Simulation summary

- GaMgPt2 [I4/mmm, tetragonal]: PET-OMat-S (machine-learned potential) average volume per atom 15.4 Å³/atom
- IrRhSiZn [F-43m, cubic]: HSE06 hybrid DFT average volume per atom 12.9 Å³/atom
- HNaS [P2_1/m, monoclinic]: PET-OMat-S (machine-learned potential) average volume per atom 17.5 Å³/atom
- NbO [Pm-3m, cubic], +0.5% [111] uniaxial strain: DFT-LDA average volume per atom 12.1 Å³/atom; vs observed: unstrained NbO (Pm-3m): volume 12.44 Å³/atom (diffraction)
- CuIrTi [I4mm, tetragonal]: MACE-MPA-0 (machine-learned potential) average volume per atom 14.2 Å³/atom
- Cu3RuY4 [P4/mmm, tetragonal]: HSE06 hybrid DFT average volume per atom 20.9 Å³/atom
- C4HfNbV2 [Pmm2, orthorhombic]: SOGGA11 average volume per atom 10.7 Å³/atom
- Br6CdGe [R-3, rhombohedral]: optB88-vdW average volume per atom 28.2 Å³/atom